Within PET-OMAD-S (machine-learned potential), Ga1 N2 Sc1 (P3m1) is found to have a frequency of the lowest Γ-point optical mode (negative values denote imaginary frequencies) of 142.5 cm⁻¹. wurtzite aluminium nitride (biaxial ε∥ = +2.4%, (0001) plane) was studied in r2SCAN, where its cell volume per atom equals 10.8 Å^3/atom. In experiments on unstrained AlN (P63mc), the volume is 10.43 Å³/atom (diffraction). Within PBEsol, a sheet of O3 Tl4 (+2% in-plane biaxial strain) is found to have an average nearest-neighbour interatomic distance of 2.345 angstrom, a thickness excluding van der Waals radii of 7.409 angstrom, a min. O–1NN distance of 2.206 angstrom and a distance from oxygen to the furthest atom in its first coordination sphere of 2.817 angstrom. Within HSE06@PBE, O4 Si1 Sn1 (C222_1) (biaxial ε∥ = -1%, (001) plane) is found to have a computed bandgap of 4.84 eV. Li1 Nb1 O2 S1 (Cc) (biaxial ε∥ = +1.5%, (001) plane) was studied in HSE06@PBE, where its computed minimum direct band gap equals 1.911 eV. Ga2AlN3 (P-3m1) (at 8 GPa) was studied in GLLB-SC (remark: doubtful), where its hole conductivity effective mass (directional harmonic mean) equals 0.767 m_e. Within SevenNet-0 (machine-learned potential), NaCl-type sodium hydride (biaxial ε∥ = +0.5%, (001) plane) is found to have an energy relative to the unstrained structure of 0.085 meV per atom and a mean biaxial stress (tension positive) of 0.194 GPa. Within PBEsol, C14 HfFe2 (P6_3/mmc) is found to have a DOS within ~0.4 eV of EF of 0.972 states/eV per atom, a spin polarization near the Fermi level of -8.51 % and a highest spin moment of any atom of 1.622 μ_B. Within PET-MAD-S 1.6 (machine-learned potential), F7 K3 Ti1 (P4/mbm) is found to have a bulk modulus B of 34 GPa. Ca2 Cd1 O4 Zn1 (Pm) was studied in PBE, where its effective mass of electrons equals 0.34 m_e. chromium thiobromide (Pmmn) (AFM stacking of FM (010) layers) was studied in r2SCAN, where its total magnetic moment per atom equals 0.00 μ_B/atom. Experimentally, CrSBr (orthorhombic layered van der Waals, Pmmn) has a saturation moment per atom of 0.9167 μB (single crystal, in a saturating field, magnetization). Pb1 Sn1 (Pm-3m) was studied in rSCAN, where its computed bandgap equals 0.00 eV. Ge3 Pd1 Pt3 Si1 (Pm) (under biaxial strain of -1.5% in the (001) plane, other dimensions fixed) was studied in PBEsol, where its DOS within ~0.2 eV of EF equals 0.271 states/eV per atom, its energy relative to the unstrained structure equals 9.009 meV per atom and its mean biaxial stress (tension positive) equals -6.089 GPa. Within PET-MAD-S 1.6 (machine-learned potential), YN (P-6m2) is found to have a relative energy (rocksalt phase = 0) of 488.7 meV per atom. Within vdW-DF-cx, Li4ZrO4 (Cmcm) is found to have an effective mass of electrons of 0.70 m_e. Within optB88-vdW, MnCoAlSi (F-43m) (+1.5% uniaxial strain along [111], other dimensions held) is found to have a ⟨vF⟩ of 3.232 10⁵ m/s, an energy relative to the unstrained structure of 2.607 meV per atom and a uniaxial stress σ (positive in tension) of 4.854 GPa. LuNaSSe (I41md) (+0.5% uniaxial strain along [110]) was studied in PBE, where its low-frequency dielectric constant equals 23.0. Within PBE, H3 K1 Mn1 (Pm-3m) (magnetic ordering: ferromagnetic) (remark: doubtful: it includes the strain energy of another functional's geometry) is found to have a formation energy from the elements of 0.05 eV per atom. Within PBE, C4 Hf1 Si3 (P3m1) (at 5 gigapascals) is found to have a cell volume per atom of 11.5 Å^3/atom. Within r2SCAN, BaCaHfZrO6 (I-4) (+0.5% biaxial strain in the (100) plane) is found to have a cell volume per atom of 13.9 Å^3/atom. B2 C6 Rb1 (Amm2) was studied in PW91, where its DOS within ~0.2 eV of EF equals 0.231 states/eV per atom. lithium strontium orthosilicate (P3_121) (applied [11-20]–[1-100] shear of +2.25%) was studied in PBEsol, where its average nearest-neighbour interatomic distance equals 1.832 angstrom, its min. O–1NN distance equals 1.647 angstrom and its distance from oxygen to the furthest atom in its first coordination sphere equals 1.657 angstrom. Within PET-MAD-S 1.6 (machine-learned potential), CdF2 (P42/mnm) (-1.2% biaxial strain in the (001) plane) is found to have an energy relative to the unstrained structure of 1.199 meV per atom and a mean biaxial stress (tension positive) of -1.065 GPa. Within rev-vdW-DF2, Br1 Sb1 Zn2 (P3m1) (ε_[1-100] = +1%, uniaxial) is found to have a DOS within ~0.2 eV of EF of 0.154 states/eV per atom and a ⟨vF⟩ of 3.674 10⁵ m/s.